First-principles data

Task: estimate the MACE-MPA-0 (machine-learned potential) result for Sr2SbNbO6 (#25).
Answer: volume per atom 17.8 A^3/atom

Task: estimate the DFT (r2SCAN) result for cubic HfO2 (at 6 gigapascals).
Answer: volume per atom 10.6 A^3/atom
In the lab, HfO2 (Fm-3m) at ambient pressure shows a volume of 11.15 Å³/atom (diffraction).

Task: estimate the DFT (PBEsol) result for Si2CGe (#8).
Answer: volume per atom 14.9 A^3/atom

Q: What does DFT (PBEsol) give for cubic spinel Cr2CuO4?
A: The volume per atom is 10.0 A^3/atom.
Measurements on Cr2CuO4 (I41/amd) find a volume of 10.10 Å³/atom (293 K, diffraction).

Task: estimate the DFT (PBE) result for ordered Ga0.4Al0.6P (#119) (at 6 gigapascals).
Answer: volume per atom 19.5 A^3/atom

Q: What does RPBE give for ordered ZnSe0.5Te0.5 (#115) (ε_biax = -0.5% in the (100) plane)?
A: The volume per atom is 27.2 A^3/atom.

Q: What does SevenNet-l3i5+D3(BJ) (machine-learned potential) give for Hf2GeSiO8 (#82)?
A: The volume per atom is 10.1 A^3/atom.

Task: estimate the DFT (PBE) result for TiO2 (#227).
Answer: volume per atom 24.6 A^3/atom
As measured, TiO2 (P42/mnm) has a volume of 10.38 Å³/atom (diffraction).

Task: estimate the PET-OMat-S+D3(BJ) (machine-learned potential) result for Bi2Sc2Se3Te3 (Cm).
Answer: volume per atom 28.5 A^3/atom

Task: estimate the DFT (PBE) result for Hf3N4 (#220).
Answer: volume per atom 15.6 A^3/atom

Task: estimate the DFT (PBEsol) result for AlGaO3 (R-3).
Answer: volume per atom 9.1 A^3/atom

Q: What does MACE-MPA-0 (machine-learned potential) give for GaCrP (P-62m)?
A: The volume per atom is 13.5 A^3/atom.

Task: estimate the DFT-LDA result for ordered Zr0.5Ti0.5O2 (#166).
Answer: volume per atom 9.8 A^3/atom

Q: What does DFT (PBEsol) give for ZnHg4SeTe4 (#82)?
A: The volume per atom is 31.3 A^3/atom.

Task: estimate the DFT (PBEsol) result for MoReO6 (#123).
Answer: volume per atom 13.4 A^3/atom

Task: estimate the PET-OMAD-S (machine-learned potential) result for HfTa2Nb2N5 (I4/mmm).
Answer: volume per atom 10.7 A^3/atom